## Al2BAs3 (Imm2)
DD-r2SCANH results
calculated smallest direct gap: 1.814 eV

## Cr7Ge (Pm-3), +2% biaxial strain in the (111) plane
DFT (PBEsol) results
mean atomic volume: 11.7 Å3/atom

## Mo3 Nb1 S8 (Imm2)
rVV10 results
mean atomic volume: 18.8 Å3/atom

## Ag1 Al1 S2 (Pna21), uniaxial strain ε = +3% along [001]
r2SCAN meta-GGA results
mean atomic volume: 21.5 Å3/atom
observed: unstrained Ag1 Al1 S2 (P3m1): volume = 18.14 Å³/atom (diffraction)

## Ta1 W7 (Cmmm)
PET-MAD-S 1.6 (machine-learned potential) results
Voigt–Reuss–Hill shear modulus: 117.0 GPa
Young's modulus (Voigt–Reuss–Hill average): 298.5 GPa
total energy with respect to the Immm structure: -2.71 meV/atom
νH: 0.276
longitudinal sound velocity vl (polycrystalline): 4.476 km s⁻¹
speed of sound (shear waves, polycrystal): 2.491 km s⁻¹

## ordered PbAl0.5Ga0.5SnH (P3m1)
r2SCAN meta-GGA results
density of states N(E) averaged over approximately EF ± 0.4 eV: 0.196 states/eV per atom

## C2 N4 O4 S3 (C2/c), P = 3 GPa
r2SCAN+rVV10 results
average electron effective mass: 2.41 mₑ

## Mo3 Nb2 Ti1 (Cmmm), under biaxial strain of +1.5% in the (010) plane
r2SCAN meta-GGA results
density of states N(E) averaged over approximately EF ± 0.2 eV: 1.018 states/eV per atom
energy difference ΔE with respect to the unstrained lattice: 3.453 meV/atom
mean in-plane stress σ∥ (positive = tensile): 2.635 GPa

## Sr2UNiO6 (Fm-3m)
DFT (PBEsol) results
remark: without LO-TO splitting
highest Γ-point phonon frequency: 742 cm-1

## Ga4Al4TeSe7 (P3m1)
PET-MAD-S 1.6+D3(BJ) (machine-learned potential) results
K0: 30 GPa

## Nb1 Ni7 (P-6m2)
mBEEF results
remark: doubtful: it includes the strain energy of another functional's geometry
formation energy: -0.06 eV/atom

## Al3 B1 N5 Sc1 (Cm)
HSE06 hybrid DFT results
formation energy: -1.29 eV/atom

## Ag2 Mn3 Ru1 (Pm)
GAM results
remark: doubtful: it includes the strain energy of another functional's geometry
formation energy: 0.25 eV/atom

## ordered In0.5Al0.5BAs2 (I-42m)
MACE-MPA-0 (machine-learned potential) results
elastic stiffness c44: 34.19 GPa
νH: 0.323
Vickers hardness HV from an empirical formula: 4.583 GPa
longitudinal sound velocity vl (polycrystalline): 4.873 km s⁻¹
speed of sound (shear waves, polycrystal): 2.490 km s⁻¹
Debye characteristic temperature from elastic data: 307.9 K

## Se4 W1 Zn1 (P2/c)
DFT (PBEsol) results
mass density: 7.148 g/cm^3
nearest-neighbor distance averaged over all atoms: 2.435 Å
unit cell dimension a: 5.637 Å
lattice parameter b: 7.543 Å
c lattice constant: 6.175 Å
conventional unit cell angle β: 90.78 °

## Y6AgIn5 (Cmmm)
MVS results
density of states N(E) averaged over approximately EF ± 0.4 eV: 0.490 states/eV per atom